Simulation summary

Compound, Space group, Method, Remark, Volume [Å³ per atom], expt.
B2 TiNi, Pm-3m, LDA, -, 12.7, TiNi (P21/m): volume 13.70 Å³/atom (diffraction)
Lu5Sn3, P63/mcm, vdW-DF2, -, 28.2, -
Pd2HfIn, Fm-3m, HSE06+D3, -, 16.8, -
mercury indium sulfide, No. 227, optB88-vdW, -, 24.0, volume 22.57 Å³/atom (diffraction)
thallium gallium telluride, No. 140, rVV10, -, 32.3, volume 30.48 Å³/atom (diffraction)
ReO3-type scandium fluoride, -, HSE06, -, 16.4, "volume 16.15 Å³/atom (300 K, diffraction)"
Heusler AlCo2Ti, No. 225, r2SCAN+D4, -, 12.2, -
marcasite-type OsP2, Pnnm, revTPSS, -, 14.5, "volume 14.45 Å³/atom (120 K, diffraction)"
chromium(II) orthosilicate, No. 70, RPBE, -, 11.9, volume 10.89 Å³/atom (diffraction)
A15 IrV3, -, rVV10, -, 13.9, volume 13.70 Å³/atom (diffraction)
cubic barium stannate, -, vdW-DF-cx, -, 14.1, volume 13.87 Å³/atom (diffraction)
B3 beryllium sulfide, -, r²SCAN, -, 14.4, -
cubic zirconium nitride, -, HSE06, -, 11.9, volume 11.99 Å³/atom (diffraction)
ReSi, P213, HSEsol, -, 13.2, volume 13.61 Å³/atom (diffraction)
Cu4O3, No. 141, rev-vdW-DF2, -, 12.1, volume 12.09 Å³/atom (diffraction)
rock-salt CoO, Fm-3m, RPBE, -, 9.9, volume 9.71 Å³/atom (diffraction)
zircon-type yttrium chromate(V), -, r2SCAN+D3, D3 may have made this false, 13.1, volume 13.17 Å³/atom (diffraction)
In3Lu5, No. 193, r²SCAN, -, 26.7, -
AlB2-type hafnium diboride, -, HSE06+D3, -, 9.6, volume 9.90 Å³/atom (diffraction)
dichromium nitride, No. 162, optB88-vdW, -, 9.8, volume 9.97 Å³/atom (diffraction)
cubic Laves phase lanthanum dialuminide, No. 227, BLYP, -, 23.7, -
chalcopyrite AgInS2, I-42d, r²SCAN, -, 24.6, volume 24.16 Å³/atom (diffraction)
LaFe4Sb12, Im-3, PBEsol, -, 21.8, -
chalcopyrite cadmium silicon arsenide, -, vdW-DF3-opt2, -, 24.1, -